Computed values

Formula, Symmetry, Case, experimental value, Method, Remark, V/N [Å³/atom]
Ta2NiAl3, P6_3/mmc, -, -, DFT-PBEsol, -, 14.4
InAl2AsSb2, Cm, -, -, PET-MAD-S 1.6 (machine-learned potential), -, 29.0
Hf3Ga5, Pmmm, -, -, DFT-PBEsol, -, 17.2
InAl2As2Sb, Imm2, -, -, DFT-HSE06, -, 26.6
YVN2, P6_3/mmc, -, -, optB88-vdW, -, 11.3
Ba2BiNbO6, C2/m, +1.6% uniaxial strain parallel to [001], -, r²SCAN+D3(BJ), -, 15.7
BaNiO3, P6_3mc, -, volume 13.20 Å³/atom (diffraction), DFT-r2SCAN, doubtful, 13.2
CsAgPbF6, P312, -, -, SevenNet-0 (machine-learned potential), -, 23.8
Ag2CdSnSe2Te2, Fmm2, -, -, PET-MAD-S 1.6 (machine-learned potential), -, 30.9
TiCoGe, P-62m, -, -, r²SCAN+rVV10, -, 13.4
Ti3VCN, Imm2, -, -, MS-PBEl, -, 12.5
A15 Nb3Sn, -, -, volume 18.49 Å³/atom (diffraction), SCAN+rVV10, -, 18.4
Pb2P2Te5, P-3m1, -, -, rVV10, -, 30.6
β-Sn, I4_1/amd, +0.5% uniaxial strain parallel to [001], unstrained Sn (I41/amd): volume 27.05 Å³/atom (diffraction), DFT-PBEsol, -, 26.9
ordered Ba0.5Sr0.5Au2, P6/mmm, -, -, WC, -, 25.6
Sc2InGaN4, P3m1, -, -, DFT-PBEsol, -, 13.7